silicon dioxide (Pna21, No. 33) (under uniaxial strain of -0.75% in the [001] direction) was studied in PBE, where its cell volume per atom equals 15.3 Å³/atom. Experimentally, unstrained SiO2 (P3221) has a volume of 12.56 Å³/atom (diffraction).
MnAuAs (P4/nmm, No. 129) was studied in PET-OMat-S (machine-learned potential) (remark: not the ground state), where its cell volume per atom equals 18.1 Å³/atom.
molybdenum monocarbide (F-43m, No. 216) was studied in SevenNet-l3i5 (machine-learned potential), where its cell volume per atom equals 13.0 Å³/atom.
V4BaCs2O12 (P4/mmm, No. 123) was studied in PBE+U, where its cell volume per atom equals 20.7 Å³/atom.
Ni3Mo2P (P63/mmc, No. 194) ((10-10)-plane biaxial strain: -2.25%) was studied in PBEsol, where its cell volume per atom equals 11.3 Å³/atom.
AlGaScN3 (Imm2, No. 44) ((001)-plane biaxial strain: -1%) was studied in PET-MAD-S 1.6+D3(BJ) (machine-learned potential), where its cell volume per atom equals 9.4 Å³/atom.
ordered Sn0.25Ge0.375Si0.375 (Pm, No. 6) was studied in LDA, where its cell volume per atom equals 23.5 Å³/atom.
Within MEAM (force field), Al6Co (I4/mmm, No. 139) is found to have a cell volume per atom of 15.1 Å³/atom.